ThSnF8 (Pmm2) by r2SCAN+rVV10 => volume 15.1 Å³ per atom
YCs₃I₆ (R3̄) by r2SCAN+rVV10 => volume 52.6 Å³ per atom
Ca5Pt2Sn (I4/mcm) by r2SCAN => volume 27.6 Å³ per atom
Nb3WC4 (Pm-3m) by r2SCAN => volume 11.0 Å³ per atom
In₃Pd₄Cs₂ (P3̄m1) by r2SCAN+rVV10 => volume 30.2 Å³ per atom
AuRa₃H₅ (P6₃/mmc) by r2SCAN => volume 22.2 Å³ per atom
Hg₂Br₂ClF (Cm) by r2SCAN+rVV10 => volume 26.1 Å³ per atom
Rb₂Si₃B₂O₁₀ (Fdd2) by r2SCAN => volume 13.0 Å³ per atom
CoNiP (F-43m) by r2SCAN => volume 11.5 Å³ per atom
V3B4 (Immm) by r2SCAN => volume 8.4 Å³ per atom; vs measured: volume 8.52 Å³/atom (diffraction)
ThY₂Ge₂ (P4/mbm) by r2SCAN => volume 25.5 Å³ per atom
ZrCo₂Ge (Fm3̄m) by r2SCAN => volume 13.7 Å³ per atom
NiErSb (P4/nmm) by r2SCAN => volume 20.3 Å³ per atom; vs measured: NiErSb (F-43m): volume 20.55 Å³/atom (diffraction)
alpha-AlO₂H by r2SCAN+rVV10 => volume 7.3 Å³ per atom; vs measured: volume 7.37 Å³/atom (diffraction)
NiBaAs (P2₁/c) by r2SCAN => volume 24.3 Å³ per atom
Pt₆Li₃Cs (P6̄2m) by r2SCAN => volume 19.6 Å³ per atom
melilite-type MgSr₂Ge₂O₇ by r2SCAN => volume 14.8 Å³ per atom
ThSi2-type BaGe₂ by PBE => volume 28.7 Å³ per atom; vs measured: volume 27.76 Å³/atom (diffraction)
Be₂NaCsP₂ (P3̄m1) by BEEF-vdW => volume 20.8 Å³ per atom
AlCu₄La (Cmmm) by r2SCAN => volume 16.2 Å³ per atom
cubic SnCs₂Br₆ by r2SCAN+rVV10 => volume 34.8 Å³ per atom
Sn₂Y (Cmcm) by PBE => volume 26.6 Å³ per atom
Ca₇SrO₈ (Fm3̄m) by r2SCAN+rVV10 => volume 14.1 Å³ per atom
Cu₂ErGe₂ (I4/mmm) by r2SCAN => volume 16.4 Å³ per atom